Li2ZrO3 (space group C2/c), (101) facet; r2SCAN+rVV10; specific surface energy: 1.09 J/m²
Ba2YCu4O8 (Y124); r²SCAN; volume per atom: 13.4 A^3/atom [expt.: volume = 13.49 Å³/atom (295 K, diffraction)]
V3MoO6 (space group R-3); r2SCAN+U; volume per atom: 11.0 A^3/atom
Ca8La8Co7CrNb8O48 (space group P1); r2SCAN+U; density: 5.69 g cm⁻³; energy relative to competing phases: 21 meV/atom
Sr3LaMg8(PO4)8 (space group P3); PBE0; formation energy from the elements: -2.81 eV atom⁻¹
La3PtCl3 (space group I4132), (100) surface; r²SCAN (remark: on (100), C next to La, H to La and Pt); r²SCAN barrier height E_b for dissociative chemisorption of gaseous CH4: 0.616 eV; r²SCAN barrier height ΔE‡ for dissociating adsorbed CH4: 0.83 eV; r2SCAN TS energy for CH4 dissociation relative to the gas-phase molecule and clean surface: 0.62 eV; dissociative chemisorption energy of CH4 with fragments on neighbouring sites at the r²SCAN level: -0.76 eV
Heusler ScNi2Sn; r2SCAN+rVV10; formation energy from the elements: -0.56 eV atom⁻¹
Pt2AlCrO8 (space group Immm); r2SCAN+U; density: 8.24 g cm⁻³; energy relative to competing phases: 9 meV/atom; N(E_F): 0.36 per eV per atom
Ca4IrO6 (space group R-3c), (11-20) surface; r2SCAN+rVV10; WF: 2.99 eV
Zn5Al2S8 (space group I-4m2), Cl(i); the study of a defect in DD-RSH-CAM (with r2SCAN's lattice and size correction); donor level below the CBM (DD-RSH-CAM): 1.98 eV; DD-RSH-CAM acceptor ionisation energy of the defect, measured from the valence band edge: 2.26 eV; deepest defect level from the nearest band edge (DD-RSH-CAM): 1.98 eV
Cs2Te3 (space group Cmc21); r2SCAN+rVV10; formation energy from the elements: -0.92 eV atom⁻¹
BaAs2P (space group C2/m); G0W0@r2SCAN (with r2SCAN's spin-orbit coupling added); minimum vertical band gap from one-shot GW with spin-orbit coupling: 1.64 eV; lowest direct bandgap relative to the fundamental bandgap (one-shot GW with spin-orbit interaction): 0.50 eV
ZrGa4C4 (space group P-3m1); r²SCAN; total magnetic moment per atom: 0.00 μB/atom
TlLaTe4 (space group P4/nbm); r2SCAN+rVV10; total magnetic moment per atom: 0.00 μB/atom
Ba2SrTeO6 (space group R-3); r²SCAN; ε_elec from r2SCAN: 3.63
Li3Sb17S27 (space group P1), (001) facet; r2SCAN+rVV10; specific surface energy: 0.26 J/m²
Mn3Fe2Ge3 (space group P63/mcm); r²SCAN; shear modulus of elasticity: 49 GPa; modulus of elasticity: 128 GPa
SrCuSF (space group P4/nmm); r²SCAN; density: 5.01 g cm⁻³; energy relative to competing phases: -17 meV/atom; atomisation energy per atom: 4.69 eV atom⁻¹
FeAsSe (space group P21/c); r²SCAN; calculated bandgap energy: 0.56 eV [expt.: band gap = 0.6 eV (arsenopyrite type, ceramic, thermal gap, from data at 600-900 K, resistivity versus temperature)]
CuPtPS2 (space group Cmc21); r²SCAN; shear modulus of elasticity: 56 GPa; modulus of elasticity: 147 GPa
Mg4Ti5MoO16 (space group P1); r²SCAN; formation energy from the elements: -3.05 eV atom⁻¹
Ti3Nb2C4 (space group C2/m); r²SCAN; bulk modulus B_0: 223 GPa
TiSnSb (space group Fddd); r²SCAN; formation energy from the elements: -0.33 eV atom⁻¹
Ge3As2Te6 (space group R-3m); HSE; calculated smallest direct band-gap energy E_g,dir: 0.44 eV; bandgap calculated with spin–orbit coupling (SOC): 0.17 eV